Calculated properties

Calculations on monoclinic palladium diselenide with r2SCAN yield a lattice thermal conductivity along the a axis at 300 K from the Boltzmann transport equation with r2SCAN of 8.52 W/(m·K), a lattice thermal cond. κ_latt ∥ b (T = 300 K, r2SCAN, Boltzmann eq.) of 4.92 W/(m·K), a κL,c(300 K) from DFT (r2SCAN) + phonon BTE of 10.97 W/(m·K), a Λ50 at 300 K (phonon BTE, r2SCAN) of 47.8 nm, an average LTC at 300 K excluding isotope scattering, from r2SCAN Boltzmann transport calculations of 8.61 W/(m·K) and a relative weight of four-phonon processes in the scattering of heat-conducting phonons at 300 K (r2SCAN Boltzmann transport) of 8.0 %. In experiments on PdSe2 (Pbca), the thermal conductivity is 9.4 W/(m K) (nanostructure, 9.6 nm, in the basal plane, 295 K, suspended thermal bridge). With r²SCAN+rVV10, we obtain for Bi2SeS2 (space group R3m) a lattice thermal conductivity along the a axis at 300 K from the Boltzmann transport equation with r2SCAN of 2.88 W/(m·K), a lattice thermal cond. κ_latt ∥ b (T = 300 K, r2SCAN, Boltzmann eq.) of 2.88 W/(m·K), a κL,c(300 K) from DFT (r2SCAN) + phonon BTE of 0.91 W/(m·K), a Λ50 at 300 K (phonon BTE, r2SCAN) of 42.3 nm, an average LTC at 300 K excluding isotope scattering, from r2SCAN Boltzmann transport calculations of 2.23 W/(m·K) and a relative weight of four-phonon processes in the scattering of heat-conducting phonons at 300 K (r2SCAN Boltzmann transport) of 6.8 %. Experiment gives Bi2SeS2 (Pnma) a thermal conductivity of 0.72 W/(m K) (polycrystal, 98% dense, 295 K, less the electrons' part, laser flash) and a thermal conductivity of 0.87 W/(m K) (polycrystal, 99% dense, 295 K, less the electrons' part, laser flash). With r²SCAN+rVV10, we obtain for gallium monosulfide (space group R-3m) a lattice thermal conductivity along the a axis at 300 K from the Boltzmann transport equation with r2SCAN of 33.02 W/(m·K), a lattice thermal cond. κ_latt ∥ b (T = 300 K, r2SCAN, Boltzmann eq.) of 33.02 W/(m·K), a κL,c(300 K) from DFT (r2SCAN) + phonon BTE of 2.70 W/(m·K), a Λ50 at 300 K (phonon BTE, r2SCAN) of 97.5 nm, an average LTC at 300 K excluding isotope scattering, from r2SCAN Boltzmann transport calculations of 24.09 W/(m·K) and a relative weight of four-phonon processes in the scattering of heat-conducting phonons at 300 K (r2SCAN Boltzmann transport) of 10.8 %. Measurements on GaS (P63/mmc) find a thermal conductivity of 10 W/(m K) (single crystal, in the basal plane, 295 K, steady-state heat flow). With r2SCAN, we obtain for Na6LaSb3 (sodium lanthanum antimonide) (space group R-3m) a lattice thermal conductivity along the a axis at 300 K from the Boltzmann transport equation with r2SCAN of 0.81 W/(m·K), a lattice thermal cond. κ_latt ∥ b (T = 300 K, r2SCAN, Boltzmann eq.) of 0.81 W/(m·K), a κL,c(300 K) from DFT (r2SCAN) + phonon BTE of 0.62 W/(m·K), a Λ50 at 300 K (phonon BTE, r2SCAN) of 4.8 nm, an average LTC at 300 K excluding isotope scattering, from r2SCAN Boltzmann transport calculations of 0.75 W/(m·K) and a relative weight of four-phonon processes in the scattering of heat-conducting phonons at 300 K (r2SCAN Boltzmann transport) of 23.0 %. Calculations on Rb2Tl2HgMn5Te8 (space group Pba2) with r²SCAN+rVV10 (remark: without scattering by spins) yield a lattice thermal conductivity along the a axis at 300 K from the Boltzmann transport equation with r2SCAN of 0.30 W/(m·K), a lattice thermal cond. κ_latt ∥ b (T = 300 K, r2SCAN, Boltzmann eq.) of 0.24 W/(m·K), a κL,c(300 K) from DFT (r2SCAN) + phonon BTE of 0.15 W/(m·K), an average LTC at 300 K excluding isotope scattering, from r2SCAN Boltzmann transport calculations of 0.23 W/(m·K) and a max. principal κL (300 K, BTE, r2SCAN) of 0.30 W/(m·K). Calculations on CuBe2BS4 (space group Pmn2_1) with r²SCAN+rVV10 yield a lattice thermal conductivity along the a axis at 300 K from the Boltzmann transport equation with r2SCAN of 18.50 W/(m·K), a lattice thermal cond. κ_latt ∥ b (T = 300 K, r2SCAN, Boltzmann eq.) of 17.40 W/(m·K), a κL,c(300 K) from DFT (r2SCAN) + phonon BTE of 21.14 W/(m·K), a Λ50 at 300 K (phonon BTE, r2SCAN) of 312.7 nm, an average LTC at 300 K excluding isotope scattering, from r2SCAN Boltzmann transport calculations of 19.32 W/(m·K) and a relative weight of four-phonon processes in the scattering of heat-conducting phonons at 300 K (r2SCAN Boltzmann transport) of 5.5 %. With r²SCAN+rVV10, we obtain for Mo2SiSe2S4 (space group P3m1) a lattice thermal conductivity along the a axis at 300 K from the Boltzmann transport equation with r2SCAN of 57.07 W/(m·K), a lattice thermal cond. κ_latt ∥ b (T = 300 K, r2SCAN, Boltzmann eq.) of 57.07 W/(m·K), a κL,c(300 K) from DFT (r2SCAN) + phonon BTE of 0.96 W/(m·K), a Λ50 at 300 K (phonon BTE, r2SCAN) of 114.8 nm, an average LTC at 300 K excluding isotope scattering, from r2SCAN Boltzmann transport calculations of 42.64 W/(m·K) and a relative weight of four-phonon processes in the scattering of heat-conducting phonons at 300 K (r2SCAN Boltzmann transport) of 2.0 %. With r2SCAN, we obtain for ordered GaAs0.75P0.25 (space group P-43m) a lattice thermal conductivity along the a axis at 300 K from the Boltzmann transport equation with r2SCAN of 38.24 W/(m·K), a lattice thermal cond. κ_latt ∥ b (T = 300 K, r2SCAN, Boltzmann eq.) of 38.24 W/(m·K), a κL,c(300 K) from DFT (r2SCAN) + phonon BTE of 38.24 W/(m·K), a Λ50 at 300 K (phonon BTE, r2SCAN) of 350.3 nm, an average LTC at 300 K excluding isotope scattering, from r2SCAN Boltzmann transport calculations of 38.98 W/(m·K) and a relative weight of four-phonon processes in the scattering of heat-conducting phonons at 300 K (r2SCAN Boltzmann transport) of 8.9 %. Calculations on MgGaAlO4 (magnesium gallium aluminum oxide) (space group P4_122) with r2SCAN yield a lattice thermal conductivity along the a axis at 300 K from the Boltzmann transport equation with r2SCAN of 19.61 W/(m·K), a lattice thermal cond. κ_latt ∥ b (T = 300 K, r2SCAN, Boltzmann eq.) of 19.61 W/(m·K), a κL,c(300 K) from DFT (r2SCAN) + phonon BTE of 22.18 W/(m·K), a Λ50 at 300 K (phonon BTE, r2SCAN) of 169.9 nm, an average LTC at 300 K excluding isotope scattering, from r2SCAN Boltzmann transport calculations of 20.68 W/(m·K) and a relative weight of four-phonon processes in the scattering of heat-conducting phonons at 300 K (r2SCAN Boltzmann transport) of 2.0 %. Calculations on BeGeN2 (space group Pna2_1) with r2SCAN yield a lattice thermal conductivity along the a axis at 300 K from the Boltzmann transport equation with r2SCAN of 65.23 W/(m·K), a lattice thermal cond. κ_latt ∥ b (T = 300 K, r2SCAN, Boltzmann eq.) of 68.83 W/(m·K), a κL,c(300 K) from DFT (r2SCAN) + phonon BTE of 67.67 W/(m·K), a Λ50 at 300 K (phonon BTE, r2SCAN) of 293.8 nm, an average LTC at 300 K excluding isotope scattering, from r2SCAN Boltzmann transport calculations of 78.83 W/(m·K) and a relative weight of four-phonon processes in the scattering of heat-conducting phonons at 300 K (r2SCAN Boltzmann transport) of 1.0 %. With r²SCAN+rVV10, we obtain for RbK2InAs2 (rubidium potassium indium arsenide) (space group Pbcm) a lattice thermal conductivity along the a axis at 300 K from the Boltzmann transport equation with r2SCAN of 0.65 W/(m·K), a lattice thermal cond. κ_latt ∥ b (T = 300 K, r2SCAN, Boltzmann eq.) of 0.77 W/(m·K), a κL,c(300 K) from DFT (r2SCAN) + phonon BTE of 1.03 W/(m·K), a Λ50 at 300 K (phonon BTE, r2SCAN) of 12.3 nm, an average LTC at 300 K excluding isotope scattering, from r2SCAN Boltzmann transport calculations of 0.82 W/(m·K) and a relative weight of four-phonon processes in the scattering of heat-conducting phonons at 300 K (r2SCAN Boltzmann transport) of 13.0 %. With r2SCAN, we obtain for Y5ScN6 (yttrium scandium nitride) (space group C2/m) a lattice thermal conductivity along the a axis at 300 K from the Boltzmann transport equation with r2SCAN of 7.89 W/(m·K), a lattice thermal cond. κ_latt ∥ b (T = 300 K, r2SCAN, Boltzmann eq.) of 7.61 W/(m·K), a κL,c(300 K) from DFT (r2SCAN) + phonon BTE of 7.65 W/(m·K), a Λ50 at 300 K (phonon BTE, r2SCAN) of 34.9 nm, an average LTC at 300 K excluding isotope scattering, from r2SCAN Boltzmann transport calculations of 7.70 W/(m·K) and a relative weight of four-phonon processes in the scattering of heat-conducting phonons at 300 K (r2SCAN Boltzmann transport) of 15.5 %. Calculations on orthorhombic magnesium germanium nitride with r2SCAN yield a lattice thermal conductivity along the a axis at 300 K from the Boltzmann transport equation with r2SCAN of 62.50 W/(m·K), a lattice thermal cond. κ_latt ∥ b (T = 300 K, r2SCAN, Boltzmann eq.) of 66.06 W/(m·K), a κL,c(300 K) from DFT (r2SCAN) + phonon BTE of 67.64 W/(m·K), a Λ50 at 300 K (phonon BTE, r2SCAN) of 279.5 nm, an average LTC at 300 K excluding isotope scattering, from r2SCAN Boltzmann transport calculations of 72.20 W/(m·K) and a relative weight of four-phonon processes in the scattering of heat-conducting phonons at 300 K (r2SCAN Boltzmann transport) of 1.9 %. Calculations on the Ca-Mg-Sn-Bi compound CaMg4SnBi2 (space group Amm2) with r2SCAN yield a lattice thermal conductivity along the a axis at 300 K from the Boltzmann transport equation with r2SCAN of 1.77 W/(m·K), a lattice thermal cond. κ_latt ∥ b (T = 300 K, r2SCAN, Boltzmann eq.) of 2.37 W/(m·K), a κL,c(300 K) from DFT (r2SCAN) + phonon BTE of 1.10 W/(m·K), a Λ50 at 300 K (phonon BTE, r2SCAN) of 19.6 nm, an average LTC at 300 K excluding isotope scattering, from r2SCAN Boltzmann transport calculations of 1.77 W/(m·K) and a relative weight of four-phonon processes in the scattering of heat-conducting phonons at 300 K (r2SCAN Boltzmann transport) of 9.5 %. With r2SCAN, we obtain for CaDy2Ta2WN6 (space group C222_1) a lattice thermal conductivity along the a axis at 300 K from the Boltzmann transport equation with r2SCAN of 28.54 W/(m·K), a lattice thermal cond. κ_latt ∥ b (T = 300 K, r2SCAN, Boltzmann eq.) of 29.82 W/(m·K), a κL,c(300 K) from DFT (r2SCAN) + phonon BTE of 21.84 W/(m·K), a Λ50 at 300 K (phonon BTE, r2SCAN) of 123.1 nm, an average LTC at 300 K excluding isotope scattering, from r2SCAN Boltzmann transport calculations of 28.07 W/(m·K) and a relative weight of four-phonon processes in the scattering of heat-conducting phonons at 300 K (r2SCAN Boltzmann transport) of 3.9 %. With r2SCAN, we obtain for chalcopyrite BeGeAs2 a lattice thermal conductivity along the a axis at 300 K from the Boltzmann transport equation with r2SCAN of 46.57 W/(m·K), a lattice thermal cond. κ_latt ∥ b (T = 300 K, r2SCAN, Boltzmann eq.) of 46.57 W/(m·K), a κL,c(300 K) from DFT (r2SCAN) + phonon BTE of 45.17 W/(m·K), a Λ50 at 300 K (phonon BTE, r2SCAN) of 336.5 nm, an average LTC at 300 K excluding isotope scattering, from r2SCAN Boltzmann transport calculations of 48.84 W/(m·K) and a relative weight of four-phonon processes in the scattering of heat-conducting phonons at 300 K (r2SCAN Boltzmann transport) of 5.9 %. With r2SCAN, we obtain for NaTaO2 (sodium tantalum oxide) (space group P2_1/m) a lattice thermal conductivity along the a axis at 300 K from the Boltzmann transport equation with r2SCAN of 18.33 W/(m·K), a lattice thermal cond. κ_latt ∥ b (T = 300 K, r2SCAN, Boltzmann eq.) of 27.97 W/(m·K), a κL,c(300 K) from DFT (r2SCAN) + phonon BTE of 6.46 W/(m·K), a Λ50 at 300 K (phonon BTE, r2SCAN) of 44.8 nm, an average LTC at 300 K excluding isotope scattering, from r2SCAN Boltzmann transport calculations of 17.33 W/(m·K) and a relative weight of four-phonon processes in the scattering of heat-conducting phonons at 300 K (r2SCAN Boltzmann transport) of 4.0 %. Calculations on Li3Be3As2P (space group P4/nmm) with r2SCAN yield a lattice thermal conductivity along the a axis at 300 K from the Boltzmann transport equation with r2SCAN of 8.56 W/(m·K), a lattice thermal cond. κ_latt ∥ b (T = 300 K, r2SCAN, Boltzmann eq.) of 8.56 W/(m·K), a κL,c(300 K) from DFT (r2SCAN) + phonon BTE of 2.65 W/(m·K), a Λ50 at 300 K (phonon BTE, r2SCAN) of 16.2 nm, an average LTC at 300 K excluding isotope scattering, from r2SCAN Boltzmann transport calculations of 6.63 W/(m·K) and a relative weight of four-phonon processes in the scattering of heat-conducting phonons at 300 K (r2SCAN Boltzmann transport) of 9.2 %. Calculations on La3BiO7 (lanthanum bismuth oxide) (space group Cmcm) with r2SCAN yield a lattice thermal conductivity along the a axis at 300 K from the Boltzmann transport equation with r2SCAN of 2.43 W/(m·K), a lattice thermal cond. κ_latt ∥ b (T = 300 K, r2SCAN, Boltzmann eq.) of 3.05 W/(m·K), a κL,c(300 K) from DFT (r2SCAN) + phonon BTE of 4.10 W/(m·K), a Λ50 at 300 K (phonon BTE, r2SCAN) of 37.7 nm, an average LTC at 300 K excluding isotope scattering, from r2SCAN Boltzmann transport calculations of 3.20 W/(m·K) and a relative weight of four-phonon processes in the scattering of heat-conducting phonons at 300 K (r2SCAN Boltzmann transport) of 16.6 %. With r2SCAN, we obtain for LaSbSiO6 (space group P21/c) a lattice thermal conductivity along the a axis at 300 K from the Boltzmann transport equation with r2SCAN of 2.87 W/(m·K), a lattice thermal cond. κ_latt ∥ b (T = 300 K, r2SCAN, Boltzmann eq.) of 5.06 W/(m·K), a κL,c(300 K) from DFT (r2SCAN) + phonon BTE of 2.32 W/(m·K), a Λ50 at 300 K (phonon BTE, r2SCAN) of 18.8 nm, an average LTC at 300 K excluding isotope scattering, from r2SCAN Boltzmann transport calculations of 3.49 W/(m·K) and a relative weight of four-phonon processes in the scattering of heat-conducting phonons at 300 K (r2SCAN Boltzmann transport) of 4.9 %. With r2SCAN, we obtain for monoclinic aluminum orthoniobate a lattice thermal conductivity along the a axis at 300 K from the Boltzmann transport equation with r2SCAN of 14.73 W/(m·K), a lattice thermal cond. κ_latt ∥ b (T = 300 K, r2SCAN, Boltzmann eq.) of 21.16 W/(m·K), a κL,c(300 K) from DFT (r2SCAN) + phonon BTE of 15.19 W/(m·K), a Λ50 at 300 K (phonon BTE, r2SCAN) of 76.0 nm, an average LTC at 300 K excluding isotope scattering, from r2SCAN Boltzmann transport calculations of 17.07 W/(m·K) and a relative weight of four-phonon processes in the scattering of heat-conducting phonons at 300 K (r2SCAN Boltzmann transport) of 3.4 %. Experimentally, AlNbO4 (C2/m) has a thermal conductivity of 2 W/(m K) (polycrystal, 90.6% dense, 298 K, laser flash with DSC heat capacity). Calculations on GaAl3As4 (space group P3m1) with r2SCAN yield a lattice thermal conductivity along the a axis at 300 K from the Boltzmann transport equation with r2SCAN of 53.19 W/(m·K), a lattice thermal cond. κ_latt ∥ b (T = 300 K, r2SCAN, Boltzmann eq.) of 53.19 W/(m·K), a κL,c(300 K) from DFT (r2SCAN) + phonon BTE of 35.69 W/(m·K), a Λ50 at 300 K (phonon BTE, r2SCAN) of 236.2 nm, an average LTC at 300 K excluding isotope scattering, from r2SCAN Boltzmann transport calculations of 47.84 W/(m·K) and a relative weight of four-phonon processes in the scattering of heat-conducting phonons at 300 K (r2SCAN Boltzmann transport) of 11.0 %. With r²SCAN+rVV10, we obtain for iron thiophosphate (space group C2/m) (remark: without scattering by spins) a lattice thermal conductivity along the a axis at 300 K from the Boltzmann transport equation with r2SCAN of 2.95 W/(m·K), a lattice thermal cond. κ_latt ∥ b (T = 300 K, r2SCAN, Boltzmann eq.) of 2.93 W/(m·K), a κL,c(300 K) from DFT (r2SCAN) + phonon BTE of 1.52 W/(m·K), an average LTC at 300 K excluding isotope scattering, from r2SCAN Boltzmann transport calculations of 2.41 W/(m·K) and a max. principal κL (300 K, BTE, r2SCAN) of 2.95 W/(m·K). Experiment gives it a thermal conductivity of 2.7 W/(m K) (single crystal, in the basal plane, 300 K, time-resolved magneto-optical Kerr effect) and a thermal conductivity of 0.85 W/(m K) (single crystal, along c, 300 K, time-resolved magneto-optical Kerr effect). With r²SCAN+rVV10, we obtain for KAl3SnP4 (space group P3m1) a lattice thermal conductivity along the a axis at 300 K from the Boltzmann transport equation with r2SCAN of 15.70 W/(m·K), a lattice thermal cond. κ_latt ∥ b (T = 300 K, r2SCAN, Boltzmann eq.) of 15.70 W/(m·K), a κL,c(300 K) from DFT (r2SCAN) + phonon BTE of 1.53 W/(m·K), a Λ50 at 300 K (phonon BTE, r2SCAN) of 32.0 nm, an average LTC at 300 K excluding isotope scattering, from r2SCAN Boltzmann transport calculations of 11.25 W/(m·K) and a relative weight of four-phonon processes in the scattering of heat-conducting phonons at 300 K (r2SCAN Boltzmann transport) of 9.3 %.